Simulation summary

1. ordered In0.5Ga0.5S in No. 164, free-standing 2D crystal, 4 monolayers: PBE0@PBE computed band gap 2.66 eV
2. Pb3Si2GeC6 in No. 157: GW (G₀W₀@PBE) computed band gap 0.97 eV
3. Si2GeC in No. 6: r2SCAN meta-GGA computed band gap 0.00 eV
4. 2H-tin disulfide in No. 164: HSE06@PBE computed band gap 2.02 eV; vs lab value: band gap = 2.3 eV (hexagonal)
5. NaH3SO5 in No. 9: HSE06 hybrid DFT computed band gap 7.48 eV
6. HfZrN2I2 in No. 160: HSEsol computed band gap 1.55 eV
7. Si2Ge3C3 in No. 160: PBE0 (remark: doubtful: the step to a band edge, which was taken from another method's bands, may not hold here) computed band gap 1.16 eV
8. gallium scandium aluminum oxide (Ga2ScAlO6) in No. 146: HSEsol computed band gap 5.71 eV
9. ordered Sn0.25Si0.75 in No. 12: GW (G₀W₀@PBE) computed band gap 0.57 eV
10. beta-germanium nitride: HSE06@PBE computed band gap 3.30 eV
11. 1T-tin diselenide, free-standing 2D crystal, 2 monolayers: DFT-LDA computed band gap 0.52 eV; vs lab value: bulk SnSe2 (1T layered hexagonal (trigonal), P-3m1): band gap = 1.0 eV (optical absorption)
12. wurtzite aluminum arsenide in No. 186: HSE06 hybrid DFT computed band gap 2.41 eV; vs lab value: AlAs (phase not stated): band gap = 2.22 eV (77 K, indirect, excitonic gap, photoluminescence)